First-principles data

1. zinc blende cadmium sulfide in F4̄3m, #216, at 4 GPa: GGA-PBEsol (remark: without LO-TO splitting) ω_max(Γ) 258 cm-1 [measured: CdS (F-43m): highest zone-centre phonon 246 cm⁻¹ (film, 4.1 nm, 100 K, in situ resonant Raman)]